Computed values

rhombohedral MgZnO2 [R-3m], -2.25% strain along the [0001] axis, no transverse cell relaxation by HSE06@PBE => calculated minimum direct energy gap 5.070 eV; vs measured: MgZnO2 (alloy, P63mc): band gap 4.5 eV (film)